Simulation summary

DFT (r2SCAN) gives Ge1 Hf1 Rh1 in P-62m, #189 a heat of formation of -0.94 eV per atom.

PBE+U predicts that Ag2 F6 Na1 Ni1 in P1, #1 has a heat of formation of -1.96 eV per atom.

DFT (r2SCAN) predicts that ordered AlAs0.75Sb0.25 in Amm2, #38 (remark: doubtful: it includes the strain energy of another functional's geometry) has a heat of formation of -0.51 eV per atom.

DFT (PBE) gives Hf1 O6 Sn1 Sr2 in P4/mmm, #123 a heat of formation of -2.79 eV per atom.

DFT (r2SCAN) gives Al1 In1 O3 in R3c, #161 (remark: doubtful: it includes the strain energy of another functional's geometry) a heat of formation of -2.56 eV per atom.

PET-OMat-S (machine-learned potential) predicts that ordered Ta0.5Nb0.5Sb in Cm, #8 has a heat of formation of -0.03 eV per atom.

PBE+D3(BJ) predicts that orthorhombic ZnSiN2 (remark: doubtful: it includes the strain energy of another functional's geometry) has a heat of formation of -0.87 eV per atom.

PET-OMat-S (machine-learned potential) gives Ni1 P2 in Pnnm, #58 a heat of formation of -0.40 eV per atom. Experimentally, Ni1 P2 (C2/c) has a formation enthalpy of -129 kJ/mol (powder, thermochemical tables).

DFT (PBEsol) gives B6 Co1 Fe2 Ni3 in Amm2, #38 a heat of formation of -0.39 eV per atom.

PBE+D3(BJ) gives Hf3 S6 Se4 Ta2 in P3m1, #156 a heat of formation of -1.30 eV per atom.

rSCAN predicts that C4 Hf1 Mo1 Ti2 in C2/m, #12 (remark: doubtful: it includes the strain energy of another functional's geometry) has a heat of formation of -0.83 eV per atom.

DFT (r2SCAN) predicts that Co5 Ru1 Ta1 Ti1 in Pmm2, #25 has a heat of formation of -0.09 eV per atom.

DFT (PBE) predicts that Al1 N4 Sc2 Y1 in Cmme, #67 has a heat of formation of -1.49 eV per atom.

TPSS predicts that Co3 Mn1 Ni3 Pt1 in P-4m2, #115 (remark: doubtful: it includes the strain energy of another functional's geometry) has a heat of formation of -0.01 eV per atom.

DFT (PBE) predicts that ordered CdS0.5Se0.5 in Cm, #8 (ordered, space group Cm, 44% unlike pairs) has a heat of formation of -0.62 eV per atom.

DFT (PBE) predicts that FeCo2NiB4 in Pm has a heat of formation of -0.37 eV per atom.

DFT (PBEsol) predicts that Ca2Ir2O5 in Pbam has a heat of formation of -1.63 eV per atom.

DFT (PBEsol) predicts that Ga1 O3 Sc1 in R3c, #161 has a heat of formation of -2.76 eV per atom.

rSCAN gives Pt1 S8 Sn2 Zr1 in C2/m, #12 (remark: doubtful: it includes the strain energy of another functional's geometry) a heat of formation of -0.76 eV per atom.

DFT-LDA gives PtAu in R-3m a heat of formation of 0.02 eV per atom.

DFT (PBE) gives O4 Ta1 Ti1 in P21/c, #14 a heat of formation of -2.69 eV per atom.

DFT-LDA predicts that ordered Sn0.375Si0.625 in Cm, #8 (remark: doubtful: it includes the strain energy of another functional's geometry) has a heat of formation of 0.11 eV per atom.

r2SCAN+rVV10 predicts that C1 Cu3 Te1 in Pmmm, #47 (remark: doubtful: it includes the strain energy of another functional's geometry) has a heat of formation of 0.53 eV per atom.

DFT (r2SCAN) gives Al3 As1 N1 P1 in Imm2, #44 a heat of formation of -0.73 eV per atom.